Task: estimate the HISS result for Bi3Y3La3Te2Se (No. 8) (at 1 GPa).
Answer: volume 31.1 Å³ per atom

Q: What does AM05 give for RuLuNaH6 (No. 216)?
A: The volume is 8.9 Å³ per atom.

Task: estimate the r2SCAN+rVV10 result for CuZnBa2P2 (No. 187).
Answer: volume 23.6 Å³ per atom

Task: estimate the r2SCAN result for ZrAg2RbKTe4 (No. 3).
Answer: volume 35.0 Å³ per atom

Q: What does SevenNet-l3i5 (machine-learned potential) give for LiAg4Br5 (I4/m)?
A: The volume is 24.5 Å³ per atom.

Task: estimate the r2SCAN result for CdIr2Y2 (No. 71).
Answer: volume 21.4 Å³ per atom

Q: What does HSE06 give for BiCd2Ca2K4Sb3 (No. 42)?
A: The volume is 35.5 Å³ per atom.

Q: What does optPBE-vdW give for Sc3LuO6 (P3m1)?
A: The volume is 11.8 Å³ per atom.

Q: What does HISS give for GaAl4AsSb4 (R3m)?
A: The volume is 27.7 Å³ per atom.

Task: estimate the r2SCAN result for AlGa3N2P2 (No. 156) (-0.75% uniaxial strain parallel to [11-20]).
Answer: volume 15.5 Å³ per atom

Q: What does HSE06 give for RuSrP (No. 129) (biaxially strained by -1.6% in the (001) plane)?
A: The volume is 23.8 Å³ per atom.

Q: What does r2SCAN give for CaLaPdAu (Amm2)?
A: The volume is 25.5 Å³ per atom.

Q: What does GFN1-xTB (tight binding) give for Ga7N2P2As3 (No. 160)?
A: The volume is 20.4 Å³ per atom.

Task: estimate the LDA result for Pb5Se4Te (No. 12) (+1.5% uniaxial strain parallel to [001]).
Answer: volume 28.1 Å³ per atom

In the lab, TlPF6 (Pa-3) shows a volume of 15.64 Å³/atom (diffraction).
Task: estimate the r2SCAN+SOC result for TlPF6 (No. 148).
Answer: volume 14.4 Å³ per atom

Task: estimate the rVV10 result for GeSc2Te4 (No. 160).
Answer: volume 30.5 Å³ per atom

Task: estimate the r2SCAN result for Ba3GeO (Pm-3m).
Answer: volume 31.0 Å³ per atom

Task: estimate the PBEsol+D3 result for PbK2Se2O8 (No. 166).
Answer: volume 15.0 Å³ per atom

In experiments on LiMgPdSn (F-43m), the volume is 16.54 Å³/atom (diffraction).
Q: What does PBEsol give for LiMgPdSn (F-43m)?
A: The volume is 16.6 Å³ per atom.

Q: What does r2SCAN give for RhFeBaP2 (No. 119)?
A: The volume is 18.9 Å³ per atom.

Q: What does r2SCAN+rVV10 give for TaSn3S5Te3 (Pm)?
A: The volume is 26.8 Å³ per atom.

Q: What does SevenNet-l3i5 (machine-learned potential) give for Cu3Pt2 (No. 166) (biaxially strained by -1.2% in the (0001) plane)?
A: The volume is 13.4 Å³ per atom.

Q: What does PET-OMAD-S (machine-learned potential) give for AlGa2In2P5 (No. 119)?
A: The volume is 22.2 Å³ per atom.

Task: estimate the EAM (force field) result for Al3Ni6TiTa2 (No. 71).
Answer: volume 13.8 Å³ per atom

When unstrained Au2Ti (I4/mmm) is measured, the volume is 16.74 Å³/atom (diffraction).
Q: What does MS1 give for Au2Ti (No. 139) (+2.4% uniaxial strain parallel to [100])?
A: The volume is 16.5 Å³ per atom.

Q: What does HSE06 give for AgYF4 (No. 123)?
A: The volume is 14.5 Å³ per atom.

Measurements on unstrained PdTi2 (I4/mmm) find a volume of 16.00 Å³/atom (diffraction).
Q: What does PET-MAD-S 1.6 (machine-learned potential) give for MoSi2-type PdTi2 (No. 139) (biaxially strained by -0.75% in the (110) plane)?
A: The volume is 15.8 Å³ per atom.

Q: What does PBEsol give for Mo3NbCN3 (No. 156)?
A: The volume is 10.1 Å³ per atom.

Q: What does PBEsol give for Au2AsPO8 (No. 5) (+2.4% uniaxial strain parallel to [010])?
A: The volume is 15.2 Å³ per atom.

Q: What does PET-OMAD-S (machine-learned potential) give for Pb2CdBeP4 (No. 82)?
A: The volume is 23.3 Å³ per atom.

Q: What does PET-OMat-S+D3(BJ) (machine-learned potential) give for Zn2SSe (No. 26)?
A: The volume is 21.0 Å³ per atom.

Task: estimate the SevenNet-l3i5 (machine-learned potential) result for CuHfGeSi (No. 129).
Answer: volume 15.9 Å³ per atom